Simulation summary

r²SCAN predicts that aluminium arsenate (AlAsO4) in P2/c, #13 has a bulk modulus of 247 GPa, a G of 157 GPa and a modulus of elasticity of 389 GPa. As measured, AlAsO4 (low-quartz type, P3121) has a bulk modulus of 36 GPa (single crystal, single-crystal X-ray diffraction in diamond-anvil cell). r2SCAN+rVV10 predicts that Cs2PdP2 in Cmcm has a formation energy of -0.67 eV atom⁻¹. PBE predicts that Na3MnO4 in Pmn2_1, #31 has a net magnetic moment μ of 0.00 μB per atom. r²SCAN predicts that PdAl2 in Fm-3m, #225 has a formation energy of -0.63 eV atom⁻¹. r2SCAN+rVV10 predicts that RbGa2NbO6 in P6322 has a volume of 15.6 Å³/atom. r2SCAN+rVV10 predicts that Ra2BiI in R-3m, #166 has a ρ_calc of 6.51 g/cm^3, an energy above the lowest-energy combination of other phases of -7 meV/atom and an E_coh per atom of 3.31 eV atom⁻¹. r²SCAN gives Sc2AsS in P4/mmm, #123 a formation energy of -1.88 eV atom⁻¹. r2SCAN+U predicts that RbPdCrF6 in P4/nmm, #129 has a formation energy of -2.50 eV atom⁻¹. PBE predicts that Bi2BrCl5 in Cm, #8 has a theoretical electronic band gap of 3.69 eV. r²SCAN predicts that KInSn2 in Cmcm, #63 has a formation energy of -0.19 eV atom⁻¹. PBEsol+U+V (U and V by linear response) predicts that CrVO3 in R32, #155 (element: V) has a highest PBEsol+U+V on-site magnetic moment of 2.48 μ_B. r2SCAN+U gives lithium iron(III) pyrophosphate (LiFeP2O7) in P2_1, #4 a ρ_calc of 3.05 g/cm^3. r²SCAN gives SrIrIn2 in Cmcm, #63 a formation energy of -0.53 eV atom⁻¹. r2SCAN+U gives ScMoF6 in R-3 (remark: the magnetic order is undecided) a net magnetic moment μ of 0.00 μB per atom. HSE06 predicts that K2HfS3 in P63/mcm has a theoretical minimum direct energy gap of 2.15 eV. r2SCAN+rVV10 gives CsHg(PO4)Xe in C2, #5 a ρ_calc of 4.99 g/cm^3 and an E_coh per atom of 3.67 eV atom⁻¹. r²SCAN gives LuHf2CN in P3m1, #156 a formation energy of -1.12 eV atom⁻¹. r²SCAN gives Li6PdBr6Cl2 in I4/mmm, #139 a formation energy of -1.52 eV atom⁻¹. r²SCAN gives Cs2CdCoO4 in I-4, #82 a volume of 19.7 Å³/atom. HSE06 gives LiYSiO4 in Cc, #9 a theoretical minimum direct energy gap of 7.29 eV. r²SCAN predicts that TiTaC2 in P4/mmm, #123 has a net magnetic moment μ of 0.00 μB per atom. r²SCAN gives LiLaCdAs2 in P-3m1 a volume of 24.1 Å³/atom. the Bethe-Salpeter equation (on r2SCAN's bands) predicts that lithium tungsten oxide-I has a Bethe-Salpeter binding energy Eb of the first singlet exciton of 3.182 eV, an offset above S1 of the lowest singlet exciton that is not optically dark of 243 meV and an exciton singlet–triplet splitting of 316.9 meV. r2SCAN+U predicts that MnSnF6 in Fm-3m, #225 has a volume of 16.9 Å³/atom. Measurements on MnSnF6 (R-3) find a volume of 14.93 Å³/atom (diffraction).